Computed values

## ordered W₀.₅Mo₀.₅N [P3m1, no. 156]
PBE results
remark: doubtful: the average over energy may be far from the value at the Fermi level itself, and can even change the other way
DOS within ~0.4 eV of E_F: 0.673 states/eV per atom

## ordered W₀.₅Mo₀.₅STe [Pm, no. 6]
optB86b-vdW results
DOS within ~0.4 eV of E_F: 0.305 states/eV per atom

## CuCr₂S₄ [I4₁/amd, no. 141], Pt_{Cr}, 1 in 8
LDA results
DOS within ~0.4 eV of E_F: 0.371 states/eV per atom
spin polarization near E_F: 71.27 %
net spin magnetization integrated over the cell: 18.04 Bohr magnetons
largest atomic spin magnetic moment: 2.733 Bohr magnetons

## HfZrTiN₃ [P3m1, no. 156], As_{N} (next to 3 Hf and 3 Zr), 1 in 12
PBEsol results
DOS within ~0.4 eV of E_F: 0.370 states/eV per atom

## NbMoSn₂S₅Se₃ [Cm, no. 8]
r2SCAN+rVV10 results
remark: doubtful: the average over energy may be far from the value at the Fermi level itself, and can even change the other way
DOS within ~0.4 eV of E_F: 0.387 states/eV per atom

## TiTaNbC3 [I4mm]
LDA results
DOS within ~0.4 eV of E_F: 0.319 states/eV per atom

## Ni₂ZnO₄ [I4₁/a, no. 88]
PBE results
DOS within ~0.4 eV of E_F: 0.438 states/eV per atom
spin polarization near E_F: 94.81 %
largest atomic spin magnetic moment: 0.804 Bohr magnetons

## TiVGe₄ [F222, no. 22], Mn_{V}, 1 in 6
r2SCAN+rVV10 results
remark: doubtful
DOS within ~0.4 eV of E_F: 0.400 states/eV per atom
spin polarization near E_F: 4.38 %
net spin magnetization integrated over the cell: 3.833 Bohr magnetons
largest atomic spin magnetic moment: 3.364 Bohr magnetons

## C15 MgCu₂
r2SCAN results
DOS within ~0.4 eV of E_F: 0.366 states/eV per atom

## α-MnTe, Va_{Te}⁰, 36-atom cell
PBEsol results
DOS within ~0.4 eV of E_F: 0.334 states/eV per atom
spin polarization near E_F: -0.32 %
net spin magnetization integrated over the cell: 0.272 Bohr magnetons
largest atomic spin magnetic moment: 4.116 Bohr magnetons

## alpha-Sn
PBE results
DOS within ~0.4 eV of E_F: 0.106 states/eV per atom
G_Hill: 20.45 GPa
polycrystalline Young's modulus (Hill): 51.54 GPa
single-crystal elastic constant C11: 55.09 GPa
single-crystal elastic constant C12: 26.25 GPa
single-crystal elastic constant C44: 25.84 GPa
experiment: C11 69 GPa (cubic, single crystal), C12 29.3 GPa (inelastic neutron scattering), C44 36.2 GPa (gray tin); Sn (tetragonal, I41/amd): shear modulus 18.4 GPa; Sn (β, I41/amd): Young's modulus 54 GPa

## Si₄GeC₃ [P3m1, no. 156]
rev-vdW-DF2 results
DOS within ~0.4 eV of E_F: 0.208 states/eV per atom

## 1T-TiSe₂ [P-3m1, no. 164]
r2SCAN+D3(BJ)-ATM results
DOS within ~0.4 eV of E_F: 0.234 states/eV per atom

## RuCuAl₄ [P4/mmm, no. 123]
r2SCAN results
DOS within ~0.4 eV of E_F: 0.340 states/eV per atom

## ordered W₀.₇₅Mo₀.₂₅Si₂ [Pmmm, no. 47]
PBE results
DOS within ~0.4 eV of E_F: 0.137 states/eV per atom

## TaW₂MoS₈ [P-6m2, no. 187], Va_{S}⁰ (site 3 of 4), 36-atom cell
PBE+D3(BJ) results
DOS within ~0.4 eV of E_F: 0.188 states/eV per atom